DFT results

HSEsol predicts that Ti2NbVO8 (P1) has a computed widest gap near the Fermi level of 2.159 eV, a computed gap between filled and empty levels of 0.715 eV and a largest spin moment on one atom of 1.333 μB.
PBE+D3(BJ) gives P on the Se site (P_Se) in 1T-HfSe2 (1 in 18) a computed widest gap near the Fermi level of 0.257 eV and a computed gap between filled and empty levels of 0.000 eV. As measured, undoped HfSe2 (CdI2-type layered hexagonal, P-3m1) has a band gap of 1.22 eV (single crystal, 300 K, optical absorption).
optB88-vdW predicts that yttrium aluminum oxide (YAlO3) (R32) has a computed widest gap near the Fermi level of 4.199 eV and a computed gap between filled and empty levels of 4.199 eV.
HSE06@PBE predicts that a neutral S-site vacancy (V_S) (site 3 of 3) in Pb6S5Se (P-3m1) (36-atom cell) has a computed widest gap near the Fermi level of 0.386 eV and a computed gap between filled and empty levels of 0.386 eV.
r2SCAN predicts that a neutral native N interstitial (N_i) in scandium indium nitride (Sc2InN3) (P-3m1) (under +3% of biaxial strain in the (0001) plane ({111} on the underlying cubic axes), 24-atom cell) has a computed widest gap near the Fermi level of 0.487 eV and a computed gap between filled and empty levels of 0.487 eV.
PBE predicts that Te substituting for S in HfSnSSe3 (P3m1) (1 in 4) has a computed widest gap near the Fermi level of 0.376 eV and a computed gap between filled and empty levels of 0.376 eV.
HSE06 gives Al on the Si site (Al_Si) (site 1 of 2) in ordered Sn0.25Ge0.25Si0.5O2 (Pm) (25% Al) a computed widest gap near the Fermi level of 3.706 eV and a computed gap between filled and empty levels of 0.000 eV.
HSE06@PBE predicts that a neutral O-site vacancy (V_O) (site 4 of 5) in ordered Cd0.2Zn0.8O (Cm) (30-atom cell) has a computed widest gap near the Fermi level of 1.471 eV and a computed gap between filled and empty levels of 1.471 eV.
PBE+D3(BJ) gives C on the N site (C_N) (next to 2 Al and 2 Ga) in ordered Ga0.2Al0.8N (Imm2) (10% C) (remark: doubtful) a computed widest gap near the Fermi level of 2.107 eV.
optB88-vdW predicts that ordered InGa0.5Al0.5O3 (P-6m2) has a computed widest gap near the Fermi level of 1.947 eV and a computed gap between filled and empty levels of 1.947 eV.
HSE06@PBE predicts that GaAl3P2Sb2 (P-4m2) has a computed widest gap near the Fermi level of 1.440 eV and a computed gap between filled and empty levels of 1.440 eV.
PBE0 predicts that vanadium on the Mo site (site 3 of 4) in MoSSe (P3m1) (25% V) has a computed widest gap near the Fermi level of 0.364 eV, a computed gap between filled and empty levels of 0.364 eV, a net spin moment of the cell of 0.997 μB and a largest spin moment on one atom of 1.113 μB. In experiments on MoSSe (P3m1), the optical gap is 1.68 eV (film, 1 layer, photoluminescence).
PBE+D3(BJ) gives a neutral interstitial F atom (F_i) in sodium mercury oxide (Na2HgO2) (I4/mmm) (25-atom cell) a computed widest gap near the Fermi level of 1.856 eV and a computed gap between filled and empty levels of 0.000 eV.
HSE06 gives W2Se3Te (P3m1) a computed widest gap near the Fermi level of 1.194 eV and a computed gap between filled and empty levels of 1.194 eV.
r2SCAN predicts that Pb on the In site (Pb_In) in ordered In0.5GaAl0.5O3 (R3) (1 in 4) has a computed widest gap near the Fermi level of 1.542 eV and a computed gap between filled and empty levels of 0.100 eV.
LDA predicts that a neutral native Ge interstitial (Ge_i) in ordered Ge0.375Si0.625 (Amm2) (32-atom cell) has a computed widest gap near the Fermi level of 0.379 eV and a computed gap between filled and empty levels of 0.000 eV.
HSE06@PBE predicts that BN (P-6m2) has a computed widest gap near the Fermi level of 5.642 eV and a computed gap between filled and empty levels of 5.642 eV. Experimentally, it has an optical gap of 6.04 eV (deep-UV cryogenic micro-photoluminescence of the exciton).
optB88-vdW predicts that a neutral vacancy (V_C) in cubic diamond (C) (54-atom cell) has a computed widest gap near the Fermi level of 2.296 eV and a computed gap between filled and empty levels of 0.000 eV. In the lab, undoped C (diamond, Fd-3m) shows a band gap of 5.5 eV.
HSE06+D3(BJ) predicts that 3C-SiC has a computed widest gap near the Fermi level of 2.266 eV and a computed gap between filled and empty levels of 2.266 eV. Experiment gives it a band gap of 2.4 eV (3C, 300 K).
HSE03 predicts that Al6PAs5 (Pm) has a computed widest gap near the Fermi level of 1.850 eV and a computed gap between filled and empty levels of 1.850 eV.
RPBE gives a neutral Zn-on-Cd antisite (Zn_Cd) (site 1 of 2) in cadmium zinc telluride (CdZn2Te3) (Cm) (36-atom cell) a computed widest gap near the Fermi level of 1.093 eV and a computed gap between filled and empty levels of 1.093 eV.
PBE+D3 predicts that defect chalcopyrite CdGa2S4 (I-4) has a computed widest gap near the Fermi level of 2.198 eV and a computed gap between filled and empty levels of 2.198 eV. As measured, it has a band gap of 3.44 eV (defect chalcopyrite, 298 K).
PBE+D3 gives a neutral S-on-Se antisite (S_Se) in Sb6SSe2Te6 (Cm) (30-atom cell) a computed widest gap near the Fermi level of 0.635 eV and a computed gap between filled and empty levels of 0.635 eV.
PBE0@PBE gives ordered InSe0.75S0.25 (P3m1) a computed widest gap near the Fermi level of 1.659 eV and a computed gap between filled and empty levels of 1.659 eV.
HSE06 gives ordered Ge0.25Si0.75O2 (P2/m) a computed widest gap near the Fermi level of 5.938 eV and a computed gap between filled and empty levels of 5.938 eV.
PBEsol predicts that a neutral Ta-site vacancy (V_Ta) in tantalum oxide (Ta2O5) (Cmmm) (28-atom cell) (remark: doubtful: the moment doesn't fit the electron count, so bands are partly filled on this k-mesh) has a computed widest gap near the Fermi level of 1.304 eV and a computed gap between filled and empty levels of 0.000 eV. In experiments on undoped Ta2O5 (phase not stated), the band gap is 4.2 eV (300 K).
PBE0@PBE predicts that ordered HfSn0.5Si0.5O4 (I-4m2) has a computed widest gap near the Fermi level of 5.903 eV and a computed gap between filled and empty levels of 5.903 eV.
HSE03 predicts that S substituting for N (next to 1 Al and 4 Sc) in ScAl2N3 (P-3m1) (1 in 18) has a computed widest gap near the Fermi level of 2.405 eV and a computed gap between filled and empty levels of 0.000 eV.
GFN1-xTB (tight binding) predicts that SnSi7 (Pm) has a computed widest gap near the Fermi level of 0.282 eV and a computed gap between filled and empty levels of 0.282 eV.
BLYP predicts that MgCdZnO3 (P3m1) has a computed widest gap near the Fermi level of 1.032 eV and a computed gap between filled and empty levels of 1.032 eV.
PW91 predicts that a neutral Hf-site vacancy (V_Hf) in ordered Hf0.5Zr0.5O2 (P-4m2) (24-atom cell) has a computed widest gap near the Fermi level of 2.622 eV and a computed gap between filled and empty levels of 0.336 eV.
revTPSS gives P substituting for Te in rock-salt PbTe (Fm-3m) (1 in 16) a computed widest gap near the Fermi level of 0.615 eV and a computed gap between filled and empty levels of 0.000 eV. In experiments on undoped PbTe (Fm-3m), the band gap is 0.29 eV (powder, diffuse reflectance).